Computed values

According to GGA-PBE, Hf5Sn3 (P63/mcm) has a volume of 22.1 Å³ per atom. When Hf5Sn3 (P63/mcm) is measured, the volume is 22.19 Å³/atom (diffraction). According to PBE+D3, double perovskite Ca₂AlNbO₆ has a volume of 11.1 Å³ per atom. According to HSEsol, alpha-dicobalt silicate has a volume of 10.2 Å³ per atom. Experiment gives it a volume of 10.54 Å³/atom (diffraction). At the vdW-DF3-opt2 level, D022 niobium trialuminide shows a volume of 15.8 Å³ per atom. According to vdW-DF3-opt2, triclinic thallium antimony disulfide has a volume of 26.7 Å³ per atom. Measurements on it find a volume of 26.66 Å³/atom (diffraction). According to r²SCAN+rVV10, fcc metallic silver has a volume of 16.9 Å³ per atom. As measured, it has a volume of 16.87 Å³/atom (diffraction). According to r²SCAN0, PdSn2 (I41/acd) has a volume of 21.4 Å³ per atom. As measured, PdSn2 (I41/acd) has a volume of 21.37 Å³/atom (diffraction). At the rVV10 level, blythite (Mn₅Si₃O₁₂) shows a volume of 10.6 Å³ per atom. As measured, Mn5Si3O12 (Ia-3d) has a volume of 10.40 Å³/atom (diffraction).